Computed values

Formula & Symmetry & Case & lab value & Method & Result \\
\hline
ordered In0.2Al0.8Sb & R3m, No. 160 & P = 1 GPa & - & DFT (r2SCAN) & hole mass (harmonic mean over directions) 0.208 m_e \\
WAl4 & Cm & +0.5% uniaxial strain along [001] & - & DFT (PBEsol) & density of states within about 0.4 eV of the Fermi level 0.282 states/eV per atom; energy relative to the unstrained cell 0.233 meV/atom; uniaxial stress, positive in tension 1.049 GPa \\
ScNbC2 & R-3m, No. 166 & (0001) biaxial strain, ε = +0.5% & - & DFT (PBE) & lattice constant a 3.218 Å; lattice constant c 15.87 Å; density 5.665 g/cm³; mean distance to the nearest neighbour 2.260 Å; shortest distance from C to its first shell of neighbours 2.238 Å; longest distance from C to its first shell of neighbours 2.325 Å \\
ScAlO3 & Pm-3m, No. 221 & - & ScAlO3 (Pnma): volume 9.30 Å³/atom (293 K, diffraction) & MACE-MPA-0 (machine-learned potential) & volume 9.6 Å³/atom \\